Computed values

| Formula | Symmetry | System | observed | Theory | Result |
|---|---|---|---|---|---|
| tetragonal NbPt2Ni | I-4m2 | - | - | LDA | density of states within about 0.2 eV of the Fermi level 0.511 states/eV per atom; mean Fermi velocity 4.206 10⁵ m/s |
| FeB | Cmcm | +2.25% shear strain between [100] and [001] | unstrained FeB (Pnma): ordered moment = 1.1 μB (for Fe, 4 K, magnetisation) | PBEsol | density of states within about 0.2 eV of the Fermi level 0.804 states/eV per atom; mean Fermi velocity 2.487 10⁵ m/s; spin polarisation near the Fermi level -55.85 %; largest spin moment on one atom 1.167 μB; energy relative to the unstrained cell 2.764 meV/atom; shear stress 5.091 GPa |